Ba2ZnReO6 (space group Fm-3m, No. 225) was studied in DFT (PBEsol), where its magnetization M equals 0.09 μB per atom. Measurements on it find a saturation moment per atom of 0.024 μB (powder, 2 K, SQUID magnetometry).
Within WC, CrMoN2 (space group P4/mmm) is found to have a magnetization M of 0.46 μB per atom.
Zr4CrC2N3 (space group I4/mmm, No. 139) was studied in r2SCAN meta-GGA, where its magnetization M equals 0.28 μB per atom.
Rb2Li3CrO4 (space group Ibam, No. 72) was studied in r2SCAN meta-GGA, where its magnetization M equals 0.30 μB per atom.
Within PBE+D3(BJ), CuZnCl4 (space group P-4m2, No. 115) is found to have a magnetization M of 0.15 μB per atom.
Within DFT (PBEsol), Ni3Pt (space group Pm-3m, No. 221) (with the lattice vectors of Ni3Fe) (remark: doubtful) is found to have a magnetization M of 0.43 μB per atom. Experimentally, unstrained Ni3Pt (Cu3Au type, Pm-3m) has a saturation moment per atom of 0.415 μB (0 K, ordered state).
Rb2K2Cr2O5 (space group P21/c, No. 14) was studied in PBE+U, where its magnetization M equals 0.55 μB per atom.
Within r2SCAN meta-GGA, KCrP2O7 (space group C2, No. 5) is found to have a magnetization M of 0.27 μB per atom.
Within WC, La3MnBr3 (space group Pm-3m, No. 221) (remark: not the ground state) is found to have a magnetization M of 0.24 μB per atom.
CrPtSe4 (space group P-3m1, No. 164) was studied in r²SCAN+rVV10, where its magnetization M equals 0.41 μB per atom.
HfTi2VO8 (space group Cmmm, No. 65) (+1.6% isotropic strain within the (010) plane) was studied in DFT-LDA, where its magnetization M equals 0.08 μB per atom.
Within r2SCAN meta-GGA, Fe3Si (space group Pm-3m, No. 221) (with the lattice vectors of Fe3Ge) is found to have a magnetization M of 1.95 μB per atom. Experiment gives unstrained Fe3Si (D0_3 (AlFe3 type), Fm-3m) a saturation moment per atom of 1.21 μB (6.5 K).
Within DFT (PBEsol), VCuI2H (space group P2/m) (on the lattice of VCuI2F) is found to have a magnetization M of 0.00 μB per atom.
Within PBEsol0, CdMnTe2 (space group Cm, No. 8) (+0.75% isotropic strain within the (001) plane) is found to have a magnetization M of 0.00 μB per atom.
Co2Ir (space group I4/mmm, No. 139) (under 2.5 GPa pressure) was studied in PW91, where its magnetization M equals 0.00 μB per atom.
Within HSE06 hybrid DFT, Li3Fe3PdO8 (space group R-3m, No. 166) (+1.6% isotropic strain within the (0001) plane) is found to have a magnetization M of 1.00 μB per atom.
Within DFT (PBEsol), rocksalt CrN (remark: not the ground state) is found to have a magnetization M of 0.98 μB per atom.
cubic perovskite SrCoO3 (-1% isotropic strain within the (001) plane) was studied in rSCAN, where its magnetization M equals 0.53 μB per atom. Experiment gives unstrained SrCoO3 (cubic perovskite, Pm-3m) a saturation moment per atom of 0.5 μB.
LaMnAu2 (space group P4/mmm, No. 123) was studied in DFT (PBEsol), where its magnetization M equals 1.03 μB per atom.
Within PBE+U, Li3Cr2MnO6 (space group P-1, No. 2) is found to have a magnetization M of 0.00 μB per atom.
NaFeO2 (space group R-3m) (spins alternating (11-20) planes) was studied in rev-vdW-DF2, where its magnetization M equals 0.00 μB per atom.
Within DFT (PBE), LaCrAsS (space group P4/nmm, No. 129) is found to have a magnetization M of 0.00 μB per atom.
Within DFT-LDA, Nb4MnC2S4 (space group P2/m, No. 10) is found to have a magnetization M of 0.13 μB per atom.
Cr4PtNi3Zn4 (space group Amm2, No. 38) was studied in DFT (PBE), where its magnetization M equals 0.00 μB per atom.
AgCrTe2 (space group R3m, No. 160) (+2% isotropic strain within the (0001) plane) was studied in DFT (PBE), where its magnetization M equals 0.75 μB per atom.
Within r2SCAN meta-GGA, Li2Cr3BiO8 (space group R-3m) is found to have a magnetization M of 0.00 μB per atom.
Within PW91, CrBiMoSb3 (space group Pm) (+2.4% uniaxial strain along [100], other dimensions held) is found to have a magnetization M of 0.80 μB per atom.
Within PBE+U, V3SbO6 (space group R3, No. 146) is found to have a magnetization M of 0.20 μB per atom.
NiZnTi2O6 (space group R3, No. 146) (ε_[1-100] = -1%, uniaxial) was studied in DFT (PBEsol), where its magnetization M equals 0.20 μB per atom.
NbV (space group Pm-3m, No. 221) (with the lattice vectors of NbW) was studied in rSCAN (remark: doubtful), where its magnetization M equals 0.66 μB per atom.
Ir4Mn3Al (space group Im-3m, No. 229) was studied in DFT (PBEsol), where its magnetization M equals 1.49 μB per atom.
Within DFT (PBE), SrCaFe2O6 (space group P4/mmm, No. 123) (-3% isotropic strain within the (100) plane) is found to have a magnetization M of 0.65 μB per atom.